Within PBEsol, the (1 0 0) facet of N₃Nb₂RuW [Imm2] (10.5 Å film) is found to have a density of states within about 0.2 eV of the Fermi level of 0.493 states/eV per atom.
Within vdW-DF-cx, rhombohedral Cl₃Cr [R-3] is found to have a largest spin moment on one atom of 2.946 μB. Experimentally, Cl3Cr (R-3) has an ordered moment of 2.86 μB (single crystal, for Cr, 5.5 K, single-crystal neutron diffraction).
Within PBEsol, the (11-20) facet of AuPd [R-3m] (8.5 Å film) is found to have a mean distance to the nearest neighbour of 2.738 Å, a distance between the film's outermost nuclei of 6.980 Å and a shortest distance between two atoms of 2.699 Å.
Within optB88-vdW, MoS₄Ti [Cm] is found to have a calculated band gap of 0.00 eV.
The (111) surface of fluorite CdF2 [Fm-3m] (12.5 Å film) was studied in PBEsol, where its surface energy equals 0.39 J/m2.
Within GFN1-xTB (tight binding), Ge₇Si₅ [Cm] is found to have a calculated widest gap near the Fermi level of 0.331 eV and a calculated gap between filled and empty levels of 0.331 eV.
The (1 0 0) facet of GaO₄P [I-4] (7.4 Å film) was studied in SCAN, where its electron affinity equals 5.30 eV.
The (11-20) facet of In₂MgN₂ [R-3m] (10.0 Å film) was studied in PBE, where its surface energy equals 1.05 J/m2.
The (1 0 0) facet of AgAl₃ [C2/m] (14.3 Å film) was studied in PBE+D3(BJ), where its work function equals 4.06 eV.
Within r²SCAN, Ba₄PbS₈Sn₃ [P1] is found to have a volume of 29.9 Å³/atom.
A Cl_C center in CW [Immm] (under -1.5% of biaxial strain in the (110) plane, 1 in 16) was studied in PBEsol, where its density of states within about 0.4 eV of the Fermi level equals 0.511 states/eV per atom.
In4Ga2As5Sb [P3m1] was studied in PET-OMat-S (machine-learned potential), where its shear modulus (Hill average) equals 26.50 GPa, its Young's modulus (Hill average) equals 67.26 GPa, its elastic constant C11 equals 88.21 GPa, its elastic constant C12 equals 31.10 GPa, its elastic constant C13 equals 25.20 GPa and its elastic constant C33 equals 97.48 GPa.